First-principles data

SiGe5N8 (Cc) by DFT (PBEsol) → computed band gap 2.69 eV
Sb2Se2Te (R-3m) by M06 → computed smallest direct gap 1.713 eV
Y2AsTe (R-3m), on the lattice of Y2PTe by DFT (r2SCAN) → resistivity at 300 K 21.7 μΩ cm
CaPb2Te3 (Immm) by PET-OMat-S (machine-learned potential) → lowest optical phonon at the zone centre (negative if imaginary) 36.41 cm⁻¹, mean lattice thermal conductivity at 300 K 1.030 W/(m K), mean lattice thermal conductivity at 300 K with a single isotope of each element 1.033 W/(m K)
CaCd2PdPt (Cmcm), at the lattice parameters of CaMg2PdPt by hybrid DFT (HSE06) → density of states within about 0.2 eV of the Fermi level 0.280 states/eV per atom
MoNi (P4/nmm) by MS-B86bl → computed band gap 0.00 eV
Bi2S3 (R-3c), uniaxial ε_[0001] = +1.6%, ε_⊥ = 0 by SevenNet-0 (machine-learned potential) → energy relative to the unstrained cell 1.172 meV/atom, uniaxial stress, positive in tension 0.833 GPa
Ta2Mo (P4/nmm) by PET-OMat-S (machine-learned potential) → volume 17.3 Å³/atom
Hf4S3Se3Te2 (P3m1) by rVV10 → density 6.875 g/cm³, mean distance to the nearest neighbour 2.672 Å, lattice constant a 3.793 Å, lattice constant c 25.24 Å, mean distance from the Hf site to its 6 nearest neighbours 2.709 Å
Au3Si (Pmm2) by DFT (PBEsol) → volume 16.9 Å³/atom
Ca2MgZnGa4Al2 (C222) by TM → volume 19.5 Å³/atom
TiAg4Al (Cmmm) by hybrid DFT (HSE06) → formation energy 0.00 eV/atom
PtRhB2 (I-4m2), external pressure of 3 GPa by r2SCAN+D3(BJ)+SOC → density of states within about 0.2 eV of the Fermi level 0.460 states/eV per atom, mean Fermi velocity 4.826 10⁵ m/s
BiGaTeO6 (P312) by DFT (PBEsol) → lowest optical phonon at the zone centre (negative if imaginary) 105.0 cm⁻¹, mean electronic relative permittivity 5.215, long-wavelength refractive index (mean over directions) 2.284, birefringence (extraordinary less ordinary index) 0.012
ScLiZnAl (F-43m) by hybrid DFT (HSE06) → density of states within about 0.2 eV of the Fermi level 0.305 states/eV per atom, mean Fermi velocity 7.321 10⁵ m/s, shear modulus (Hill average) 49.61 GPa, Young's modulus (Hill average) 120.7 GPa, elastic constant C11 113.4 GPa, elastic constant C12 49.48 GPa
tetragonal YOF (P4/nmm), +3% shear deformation between [110] and [001] by CAM-B3LYP → computed smallest direct gap 9.918 eV [experiment: unstrained YOF (R-3m): band gap 7.2 eV (powder)]
beta-ZrSi (Cmcm) by DFT (PBEsol) → electron-phonon coupling constant λ 0.153, electrons' mean free path at 300 K 20.53 nm
Mg3BN3 (P4/mmm), Pmmm initial structure by DFT (r2SCAN) → lowest optical phonon at the zone centre (negative if imaginary) 153.4 cm⁻¹, mean lattice thermal conductivity at 300 K 17.04 W/(m K), lattice thermal conductivity across the c axis at 300 K 19.11 W/(m K), mean lattice thermal conductivity at 300 K with a single isotope of each element 17.57 W/(m K)
LiBiTi2O6 (P4mm) by vdW-DF3-opt1 (remark: doubtful: the cell is unstable against strain in DFT) → shear modulus (Hill average) 18.35 GPa, Young's modulus (Hill average) 51.02 GPa, elastic constant C11 240.9 GPa, elastic constant C12 43.65 GPa, elastic constant C13 69.58 GPa, elastic constant C33 56.75 GPa
Rb3TeF (Pm-3m), biaxially strained by +2% in the (001) plane by DFT (LDA) (remark: without LO-TO splitting) → highest zone-center phonon 226 cm-1
LaYSc2Au4Si4 (C2/m) by DFT (r2SCAN) → computed band gap 0.00 eV
IrCuAl4 (C2/m) by DFT (PBEsol) → density of states within about 0.2 eV of the Fermi level 0.292 states/eV per atom, shear modulus (Hill average) 57.28 GPa, Young's modulus (Hill average) 151.6 GPa, Drude plasma energy (mean over directions) 4.986 eV, resistivity times mean free path, ρλ (mean over directions) 14.62 10⁻¹⁶ Ω m², Poisson's ratio (Hill average) 0.323
Be2CdZnTe4 (P3m1) by MGGAC → electron effective mass 0.39 m_e
Ta2SnVS8 (Pmm2) by HSE06+D3(BJ) (remark: doubtful) → magnetic moment 0.13 μB/atom
SrZrBi2O8 (C2/m) by r2SCAN+D3(BJ)-ATM → computed smallest direct gap 0.588 eV
ThCr2Si2-type LaCo2Si2 by DFT (PBEsol) → resistivity from phonons at 300 K (in the basal plane) 26.20 μΩ cm, resistivity from phonons at 300 K (along c) 11.72 μΩ cm, electron-phonon coupling constant λ 0.243, electrons' mean free path at 300 K 7.851 nm
BeAl2SiP4 (I-42m) by RPA@r2SCAN → formation energy -0.62 eV/atom
CsKSb2O4 (C2) by AM05 (remark: doubtful: it relaxed to a cell whose proportions differ from the given one's by over 8%) → hole mass (harmonic mean over directions) 3.201 m_e, highest zone-centre vibration of the computed cell 573.6 cm⁻¹
MgGa2S2Te2 (C2) by PET-OMAD-S+D3(BJ) (machine-learned potential) → formation energy -0.68 eV/atom
Cu (R-3m) by vdW-DF-cx → volume 11.4 Å³/atom [experiment: Cu (Fm-3m): volume 11.60 Å³/atom (diffraction)]
Al4N3P (P3m1), external pressure of 6 GPa by hybrid DFT (HSE06) → density of states within about 0.2 eV of the Fermi level 0.017 states/eV per atom
TiPd2 (I4/mmm), uniaxial ε_[001] = -3%, ε_⊥ = 0 by SOGGA11 → density of states within about 0.2 eV of the Fermi level 0.727 states/eV per atom, mean Fermi velocity 3.092 10⁵ m/s, energy relative to the unstrained cell 10.77 meV/atom, uniaxial stress, positive in tension -6.991 GPa